Calculated properties

1. cubic cadmium sulphide [F4̄3m]: GGA-PBEsol (remark: doubtful) static dielectric constant ε0 10.0 [observed: CdS (P63mc): static permittivity 9.53 (compressional-mode transducer orientation)]
2. zinc-blende gallium(III) nitride, ε_biax = +3% in the (001) plane: GGA-PBE (remark: doubtful) static dielectric constant ε0 11.8 [observed: unstrained GaN (zincblende, F-43m): static permittivity 9.3]
3. LaH2F [P6/mmm], +1% uniaxial strain along [11-20]: GGA-PBEsol static dielectric constant ε0 14.8
4. trigonal Hf₂ZrS₆ [P3̄m1]: PBE+D3(BJ) static dielectric constant ε0 32.8
5. SiO2 [I41/amd]: GGA-PBE static dielectric constant ε0 9.8 [observed: SiO2 (amorphous, quartz glass): static permittivity 3.8]
6. trigonal GaAlN₂ [P3m1], lattice fixed to that of InAlN₂: GGA-PBE static dielectric constant ε0 12.9
7. 4H-zinc(II) selenide, (0001) plane strained biaxially by +3.6%, remaining dimensions unchanged: GGA-PBEsol (remark: doubtful) static dielectric constant ε0 11.5 [observed: unstrained ZnSe (F-43m): static permittivity 9.2 (300 K)]
8. monoclinic Mg₃ZnS₄ [Cm]: GGA-PBE static dielectric constant ε0 7.5
9. cubic LiI (lithium iodide) [Fm3̄m], ε_biax = -3% in the (001) plane: GGA-PBEsol static dielectric constant ε0 14.8 [observed: unstrained LiI (Fm-3m): static permittivity 16.85]
10. trigonal CdZn₇S₈ [P3m1], shear strain of +3.6% between the [0001] and [11̄00] directions: r²SCAN static dielectric constant ε0 8.7
11. CsCl-type silver(I) chloride: GGA-PBEsol static dielectric constant ε0 26.6 [observed: AgCl (cerargyrite, Fm-3m): static permittivity 12.3]
12. zinc-blende scandium mononitride [F4̄3m]: GGA-PBEsol static dielectric constant ε0 13.2 [observed: ScN (Fm-3m): static permittivity 29.5 (film, spectroscopic ellipsometry)]
13. orthorhombic ScInN₂ [Pmn2₁], +2.4% strain along the [001] axis, no transverse cell relaxation: GGA-PBEsol static dielectric constant ε0 12.9
14. 2H-silicon carbide [P6₃mc]: GGA-PBEsol static dielectric constant ε0 10.7 [observed: SiC (6H, P63mc): static permittivity 10 (300 K)]
15. trigonal InGaAlN₃ [P3m1]: GGA-PBEsol (remark: doubtful) static dielectric constant ε0 11.4
16. trigonal WMoS₂Se₂ [P3m1], (0001) plane strained biaxially by -4.5%, remaining dimensions unchanged: PBE+D3(BJ) static dielectric constant ε0 14.1
17. cubic RbCl (rubidium chloride) [Fm3̄m], lattice fixed to that of KCl: GGA-PBEsol static dielectric constant ε0 4.4 [observed: unstrained RbCl (NaCl type, Fm-3m): static permittivity 5]
18. tetragonal BaTiO₃ (BTO) [P4mm], lattice fixed to that of PbTiO₃: GGA-PBE (remark: doubtful) static dielectric constant ε0 38.0 [observed: unstrained BaTiO3 (P4mm): static permittivity 1200 (at 3 GHz)]
19. MgZnO2 [R-3m], +1.5% uniaxial strain along [11-20]: GGA-PBEsol static dielectric constant ε0 17.1
20. rhombohedral KNaF₂ [R3̄m]: GGA-PBEsol static dielectric constant ε0 6.0
21. cubic TiGeSi₄N₈ [F4̄3m]: GGA-PBEsol static dielectric constant ε0 15.1
22. Sr2NF [R-3m]: GGA-PBE static dielectric constant ε0 25.4
23. AlSb (aluminum antimonide), uniaxial [110] strain of -1.6%: r²SCAN static dielectric constant ε0 11.5 [observed: unstrained AlSb (F-43m): static permittivity 12.04]
24. Mg5ZnO6 [Cmmm], +0.5% biaxial strain in the (001) plane: GGA-PBEsol static dielectric constant ε0 12.0